First-principles data

At the DFT-LDA level, C_N (site 1 of 8) in GeSi5N8 [Pm] (1 in 24) shows a substitutional energy of 4.20 eV.
At the DFT (PBEsol) level, Si_As in InGaNAs [Pmm2] (under -2% of biaxial strain in the (100) plane (on the ordered crystal's own axes), 12.5% Si) shows an a-axis lattice constant of 3.551 Å, a lattice parameter b of 3.776 Å, a c lattice constant of 5.344 Å, a ⟨d⟩ from the doped site to its 4 NNs of 2.458 Å and a volume change per atom of -2.033 %.
According to DFT (PBEsol), the (110) surface of NbP [I41md] (3.5 Å film) has a surface energy of 2.41 J/m².
At the HSE06 hybrid DFT level, the MgAl2N2(11-20) surface [R-3m] (9.1 Å film) shows a CBM depth below vacuum of 2.90 eV.
At the DFT (PBE) level, the rutile GeO2(101) surface [P4_2/mnm] (9.7 Å film) (remark: doubtful: it includes the strain energy of another functional's geometry) shows a surface energy of 1.56 J/m².
According to MEAM (force field), the Cu3Au-type VPt3(111) surface (6.7 Å film) has a surface energy of 2.08 J/m².
At the DFT (PBE) level, the In2AsSb(010) surface [Cm] (8.5 Å film) shows an electronic density of states near the Fermi level (within about 0.2 eV) of 0.433 states/eV per atom.
At the RPBE level, In2TeS [Pmn2_1] (remark: doubtful: the k-points may have missed a band edge, or a crossing of bands) shows a computed electronic band gap of 0.54 eV.
Experiment gives LaAlO3 (R-3c) a volume of 10.85 Å³/atom (diffraction). According to SevenNet-l3i5 (machine-learned potential), rhombohedral perovskite LaAlO3 has a volume of 11.1 A^3/atom.
At the PBE+D3(BJ) level, the delafossite CuInO2(10-10) surface (6.8 Å film) shows a computed electronic band gap of 0.00 eV.
At the DFT (PBE) level, a (100) film of TiO2 (about 9 Å thick, with Se for the outermost O) shows a vacuum work function of 5.41 eV.
At the RPBE level, the (10-10) surface of HfTa2O6 [P-3m1] (6.3 Å film) (remark: doubtful: it includes the strain energy of another functional's geometry) shows a surface energy of 0.45 J/m².
According to DFT (PBEsol), Pb_Ga (next to 2 P and 2 Sb) in Ga3PAsSb [Imm2] (6.67% Pb) has an a-axis lattice constant of 4.070 Å, a lattice parameter b of 4.133 Å, a c lattice constant of 17.29 Å, a ⟨d⟩ from the doped site to its 4 NNs of 2.782 Å and a volume change per atom of 2.740 %.
According to r2SCAN meta-GGA, Sb_Ta in Ta4Nb2N3 [C2/m] (8.33% Sb) has an electronic density of states near the Fermi level (within about 0.4 eV) of 0.378 states/eV per atom.
According to MACE-MPA-0 (machine-learned potential), YTaMoW3 [R3m] has a bulk modulus B of 207 GPa.
Experiment gives undoped Si3N4 (P31c) an optical gap of 5.6 eV (powder, diffuse reflectance edge). At the mBJ level, S_N (site 4 of 4) in α-Si3N4 (1 in 16) shows a computed largest energy gap near the Fermi level of 5.035 eV and a computed HOMO-LUMO energy gap ΔEHL of 0.000 eV.